Calculated properties

Crystal & Space group & System & Theory & Remark & Result & expt. \\
\hline
2H-CdI2 & P-3m1 & - & hybrid DFT (HSE06) & - & calculated smallest direct gap 3.65 eV & CdI2 (P63mc): smallest direct gap = 3.8 eV (at an unstated temperature, by optical reflectivity, on a single crystal) \\
Cu2GeS2Te2Zn & C2 & - & hybrid DFT (HSE06) & - & calculated smallest direct gap 1.07 eV; calculated electronic band gap Eg with SOC included 0.96 eV & - \\
Ba3MgSb2O9 & P63/mmc & - & hybrid DFT (HSE06) & - & calculated smallest direct gap 4.91 eV & - \\
barium hafnium oxide (Ba2HfO4) & I4/mmm & - & hybrid DFT (HSE06) & - & calculated smallest direct gap 5.06 eV; calculated electronic band gap Eg with SOC included 4.84 eV & - \\
Ba11W4O23 & P1 & - & hybrid DFT (HSE06) & - & calculated smallest direct gap 4.66 eV; calculated electronic band gap Eg with SOC included 4.62 eV; ρ 6.64 g/cm³; formation energy ΔEcp relative to the most competing phases -6 meV per atom & - \\
Ag3SnP7 & P21/m & - & hybrid DFT (HSE06) & - & calculated smallest direct gap 1.22 eV & - \\
BaC4O4 & I4/mcm & - & hybrid DFT (HSE06) & - & calculated smallest direct gap 4.28 eV; calculated electronic band gap Eg with SOC included 4.18 eV; ρ 3.25 g/cm³; formation energy ΔEcp relative to the most competing phases 318 meV per atom & - \\
potassium cadmium iodide (KCdI3) & C2/c & - & hybrid DFT (HSE06) & - & calculated smallest direct gap 3.57 eV; ρ 3.62 g/cm³; formation energy ΔEcp relative to the most competing phases 11 meV per atom & - \\
magnesium chromium oxide (MgCrO4) & C2/m & - & hybrid DFT (HSE06) & - & calculated smallest direct gap 3.77 eV & - \\
AsS2Sb2 & C2/m & - & hybrid DFT (HSE06) & - & calculated smallest direct gap 0.84 eV; calculated electronic band gap Eg with SOC included 0.59 eV & - \\
dolomite-type B2O6SnSr & - & - & hybrid DFT (HSE06) & - & calculated smallest direct gap 6.29 eV; calculated electronic band gap Eg with SOC included 5.76 eV & - \\
scandium aluminum oxide (Sc3AlO6) & R-3 & - & hybrid DFT (HSE06) & - & calculated smallest direct gap 6.35 eV; ρ 3.91 g/cm³; formation energy ΔEcp relative to the most competing phases -1 meV per atom & - \\
Al2GeTe & P-4m2 & - & hybrid DFT (HSE06) & - & calculated smallest direct gap 1.80 eV; calculated electronic band gap Eg with SOC included 0.86 eV & - \\
chalcopyrite AgGaTe2 & - & - & r2SCAN+rVV10 & - & calculated smallest direct gap 0.78 eV & band gap = 1.32 eV (chalcopyrite, 300 K) \\
chalcopyrite CuGaTe2 & I-42d & - & hybrid DFT (HSE06) & - & calculated smallest direct gap 1.32 eV & band gap = 1.18 eV (chalcopyrite) \\
Sr3WO6 & P21/c & no spin & r2SCANh & - & calculated smallest direct gap 4.43 eV; ρ 6.34 g/cm³ & - \\
barium tantalum oxide (BaTa2O6) & P-31m & - & B3LYP & - & calculated smallest direct gap 6.25 eV; ρ 6.82 g/cm³; formation energy ΔEcp relative to the most competing phases -65 meV per atom & BaTa2O6 (hexagonal, P6/mmm): density = 7.65 g/cm³ (experimental density); BaTa2O6 (tetragonal, P4/mbm): band gap = 3.8 eV \\
K3SbSe3 & P213 & - & hybrid DFT (HSE06) & - & calculated smallest direct gap 3.15 eV; calculated electronic band gap Eg with SOC included 3.00 eV & - \\
RbNdZnSe3 & Cmcm & - & hybrid DFT (HSE06) & 4f levels left out & calculated smallest direct gap 2.88 eV; calculated electronic band gap Eg with SOC included 2.79 eV & - \\
HgLi2O4Si & Pmn21 & - & hybrid DFT (HSE06) & - & calculated smallest direct gap 3.67 eV & - \\
Mg3BiSb & P3m1 & - & hybrid DFT (HSE06) & - & calculated smallest direct gap 0.97 eV; calculated electronic band gap Eg with SOC included 0.00 eV; ρ 4.98 g/cm³; formation energy ΔEcp relative to the most competing phases 8 meV per atom & - \\
gallium titanium tantalum oxide (GaTiTaO6) & P42nm & - & hybrid DFT (HSE06) & - & calculated smallest direct gap 3.52 eV & - \\
IrTaO4 & I41md & - & hybrid DFT (HSE06) & - & calculated smallest direct gap 2.51 eV & - \\
bismuth titanium niobium oxide (BiTiNbO6) & P1 & - & hybrid DFT (HSE06) & - & calculated smallest direct gap 3.77 eV; calculated electronic band gap Eg with SOC included 3.40 eV & - \\
lanthanum tungsten oxide (La2W3O12) & C2/c & - & hybrid DFT (HSE06) & - & calculated smallest direct gap 5.43 eV & - \\
silver zinc aluminum oxide (AgZn2AlO4) & I-42m & - & r2SCANh & - & calculated smallest direct gap 2.11 eV; calculated electronic band gap Eg with SOC included 1.60 eV; ρ 5.68 g/cm³; formation energy ΔEcp relative to the most competing phases 88 meV per atom & - \\
magnesium scandium aluminum oxide (MgScAlO4) & P2/m & - & hybrid DFT (HSE06) & - & calculated smallest direct gap 5.97 eV & - \\
potassium aluminum fluoride (K3AlF6) & Fm-3m & - & hybrid DFT (HSE06) & - & calculated smallest direct gap 8.83 eV & - \\
strontium copper oxide (SrCu2O2) & I41/amd & - & hybrid DFT (HSE06) & - & calculated smallest direct gap 3.18 eV; calculated electronic band gap Eg with SOC included 3.13 eV & band gap = 3.3 eV, band gap = 3.3 eV (298 K) \\
gadolinium ruthenium oxide (Gd3RuO7) & Cmc21 & - & hybrid DFT (HSE06) & - & calculated smallest direct gap 2.40 eV & - \\
defect chalcopyrite HgIn2Te4 & - & - & r2SCAN+rVV10 & - & calculated smallest direct gap 0.96 eV & band gap = 0.86 eV (defect chalcopyrite, 298 K, structure assignment uncertain) \\
Sm2PdO4 & I4/mmm & - & hybrid DFT (HSE06) & 4f levels left out & calculated smallest direct gap 1.61 eV & - \\